1. InBi$_{3}$Se$_{6}$ in P2$_{1}$/m, #11: r2SCAN+rVV10 G-modulus 19 GPa, Young modulus 48 GPa
2. SnTi$_{8}$Si$_{7}$ in P$\bar{1}$, #2: DFT-r2SCAN G-modulus 92 GPa, Young modulus 227 GPa
3. Zn$_{3}$CuBa$_{3}$ in Imm2, #44: DFT-r2SCAN G-modulus 6 GPa, Young modulus 16 GPa
4. Al$_{2}$Cu$_{2}$Te$_{3}$Se in C2, #5: DFT-r2SCAN G-modulus 28 GPa, Young modulus 73 GPa
5. YIn2Se4 in R-3m: r2SCAN+rVV10 G-modulus 6 GPa, Young modulus 16 GPa
6. CdGeAsP in I2$_{1}$2$_{1}$2$_{1}$, #24: DFT-r2SCAN G-modulus 35 GPa, Young modulus 89 GPa
7. CaGd2Te4 in C2/m: DFT-r2SCAN G-modulus 20 GPa, Young modulus 48 GPa
8. Nb$_{5}$Te$_{4}$ in I4/m, #87: DFT-r2SCAN G-modulus 31 GPa, Young modulus 79 GPa
9. dehydroxylated pyrophyllite (Al$_{2}$Si$_{4}$O$_{11}$) in P$\bar{1}$, #2: r2SCAN+D4 G-modulus 37 GPa, Young modulus 90 GPa
10. TmBi2O4Cl in P4/mmm: r2SCAN+rVV10 G-modulus 47 GPa, Young modulus 120 GPa
11. CdRuY$_{4}$ in F$\bar{4}$3m, #216: DFT-r2SCAN G-modulus 26 GPa, Young modulus 68 GPa
12. Au2ZnAl2 in Pmmn: DFT-r2SCAN G-modulus 38 GPa, Young modulus 102 GPa
13. Pt$_{3}$Ta$_{2}$S$_{8}$ in Pbam, #55: r2SCAN+rVV10 G-modulus 28 GPa, Young modulus 69 GPa
14. InNi$_{4}$Sb in Cmcm, #63: r2SCAN+rVV10 G-modulus 72 GPa, Young modulus 188 GPa
15. Rh$_{7}$Y$_{3}$P$_{4}$ in C2/m, #12: DFT-r2SCAN G-modulus 80 GPa, Young modulus 207 GPa
16. perovskite AlTi$_{3}$C, spin polarization neglected: DFT-r2SCAN G-modulus 109 GPa, Young modulus 267 GPa; vs lab value: AlTi3C (Pm-3m): shear modulus = 83.4 GPa (powder), Young's modulus = 208.9 GPa (powder)